Computed values

Within GAM, Rh5CuGa4 intermetallic (P4/mmm, #123) (at the lattice parameters of Co5CuGa4) is found to have a theoretical band gap Eg of 0.0 eV.
MoMn2Al5 intermetallic (I4/mmm, #139) was studied in r2SCAN, where its DOS near EF (about ±0.2 eV) equals 0.438 states/eV per atom, its spin polarization P close to the Fermi level equals 18.77 % and its largest local magnetic moment (spin contribution) equals 2.774 μ_B.
Within PBEsol, TiFeRhGe (titanium iron rhodium germanide) (F-43m, #216) is found to have a theoretical band gap Eg of 0.0 eV.
Al3GaAsSb3 (P3m1, #156) was studied in PET-OMat-S (machine-learned potential), where its E_f equals -0.2 eV/atom.
Within PBEsol, Ti2MoGe6 (C222) is found to have a Debye temperature derived from elastic moduli of 507.9 K.
Within PET-MAD-S 1.6+D3(BJ) (machine-learned potential), SrMg3PbN4 (strontium magnesium lead nitride) (P1, #1) (Cm atomic arrangement with 36% mixed pairs) is found to have an average volume per atom of 15 Å3/atom.
TiCoCuZn intermetallic (F-43m, #216) was studied in MS2, where its net spin moment equals 0.4 μB/atom.
Mo2RuNiSi2 (molybdenum ruthenium nickel silicide) (Ima2, #46) was studied in MACE-MPA-0 (machine-learned potential), where its shear modulus (VRH average) equals 59.23 GPa, its modulus of elasticity (Hill average) equals 162.0 GPa, its ω_max(Γ) of the simulation cell equals 318.4 cm-1, its E − E(R3m ordering) equals -8.088 meV atom⁻¹, its Poisson's ratio (Voigt–Reuss–Hill average) equals 0.368 and its polycrystalline longitudinal sound velocity equals 6.252 km/s.
Within PBEsol, L12 Ni3Ge (Pm-3m, #221) is found to have a DOS near EF (about ±0.2 eV) of 0.592 states/eV per atom, an average vF of 1.441 10⁵ m/s, a shear modulus (VRH average) of 98.54 GPa, a modulus of elasticity (Hill average) of 256.8 GPa, an elastic constant C11 of 313.8 GPa and an elastic constant C12 of 169.2 GPa. In the lab, it shows a C11 of 263 GPa (single crystal) and a C12 of 143 GPa (L12).
Tl5AuO2Se (P4/mmm) was studied in PBEsol, where its DOS near EF (about ±0.2 eV) equals 0.186 states/eV per atom.
Within B1WC, GaBN2 (P-4m2) is found to have a theoretical band gap Eg of 4.3 eV.
Within LDA, Zr2Si (dizirconium silicide) (I4/mmm, #139) (remark: doubtful: it includes the strain energy of another functional's geometry) is found to have a total-energy difference E − E_I4/mcm of 71.45 meV atom⁻¹.
Al4Ga2P5As (P3m1, #156) was studied in PET-OMAD-S (machine-learned potential), where its shear modulus (VRH average) equals 42.63 GPa, its modulus of elasticity (Hill average) equals 108.3 GPa, its elastic constant C11 equals 143.9 GPa, its elastic constant C12 equals 50.53 GPa, its elastic constant C13 equals 41.41 GPa and its elastic constant C33 equals 153.6 GPa.
Within OFR2, MgLi2SiSe4 (I-42m) is found to have a theoretical band gap Eg of 2.6 eV.
Ti3Nb2ZrGe2Si (Amm2, #38) was studied in rSCAN, where its DOS near EF (about ±0.2 eV) equals 0.313 states/eV per atom.
PtPd2Sc3Li3Si3 (Imm2, #44) was studied in HSE06, where its theoretical band gap Eg equals 1.1 eV.
Sr2MgNbO6 (strontium magnesium niobium oxide) (C2/m, #12) was studied in r2SCAN, where its DOS near EF (about ±0.2 eV) equals 0.608 states/eV per atom.
Within PBEsol, Zr2CoGe2 (zirconium cobalt germanide) (C2/m, #12) (external pressure of 20 GPa) is found to have a DOS near EF (about ±0.2 eV) of 0.525 states/eV per atom.
PbSnBe2PAs3 (P1, #1) was studied in PBEsol, where its E_f equals -0.1 eV/atom.
CsKBi3 intermetallic (Fmmm, #69) was studied in PET-MAD-S 1.6 (machine-learned potential) (remark: doubtful: it relaxed to a cell whose proportions differ from the given one's by over 8%), where its shear modulus (VRH average) equals 5.61 GPa, its modulus of elasticity (Hill average) equals 14.23 GPa, its Poisson's ratio (Voigt–Reuss–Hill average) equals 0.269, its polycrystalline longitudinal sound velocity equals 1.794 km/s, its shear sound speed (polycrystalline) equals 1.009 km/s and its Debye temperature derived from elastic moduli equals 91.87 K.
LaSO (Cmce) (-3.6% biaxial strain in the (010) plane) was studied in AM05, where its theoretical direct band gap equals 2.050 eV.
C10Br22 (P-1, #2) was studied in optB88-vdW (remark: doubtful: the cells may differ in a second way, such as a distortion that only some of them made, so their differences needn't come from the stated change), where its theoretical band gap Eg equals 0.0 eV.
Hg3S2Te (P63mc, #186) was studied in PBEsol, where its lowest optical phonon frequency at Γ (imaginary shown as negative) equals 10.83 cm-1.
phenanthrene (C14H10) (external pressure of 3 GPa) was studied in rVV10 (remark: doubtful: the cell isn't fully relaxed), where its hole effective mass mh* harmonically averaged over directions equals 1.652 mₑ.
CuAg2GeSe4 (I-4, #82) (at the lattice parameters of Ag2CuSnSe4) was studied in GAM, where its theoretical band gap Eg equals 0.0 eV.
CsCoS2 (cesium cobalt sulfide) (R3m, #160) was studied in HSE06, where its elastic constant C33 equals 131.8 GPa, its elastic constant C44 equals 32.07 GPa, its Poisson's ratio (Voigt–Reuss–Hill average) equals 0.234, its polycrystalline longitudinal sound velocity equals 4.947 km/s, its shear sound speed (polycrystalline) equals 2.916 km/s and its Debye temperature derived from elastic moduli equals 350.6 K.
TiAg2Al5 (I4/mmm) was studied in HSE12 (remark: without LO-TO splitting), where its highest-frequency Γ mode without LO–TO splitting equals 337 cm-1.
La2BiAs (P4/mmm) was studied in SCAN+rVV10, where its DOS near EF (about ±0.2 eV) equals 0.081 states/eV per atom.
PbHgS2 (Amm2) (at 4 GPa) was studied in HSE06, where its theoretical band gap Eg equals 0.0 eV.
SnGeSi4C4 (Cm, #8) (external pressure of 6 GPa) was studied in r2SCAN, where its lattice parameter a equals 17.19 angstrom, its b equals 3.220 angstrom, its unit-cell parameter c equals 4.735 angstrom, its crystallographic density Dx equals 4.625 g/cm^3, its mean NN distance equals 1.942 angstrom and its minimum distance from Si to its nearest neighbors equals 1.842 angstrom.
Within SOGGA, Ti5In3 intermetallic (P63/mcm, #193) is found to have a theoretical band gap Eg of 0.0 eV.
Ga2BaB2O7 (R32, #155) was studied in HSE06, where its lattice parameter a equals 5.033 angstrom, its unit-cell parameter c equals 25.71 angstrom, its crystallographic density Dx equals 3.625 g/cm^3 and its mean NN distance equals 1.576 angstrom.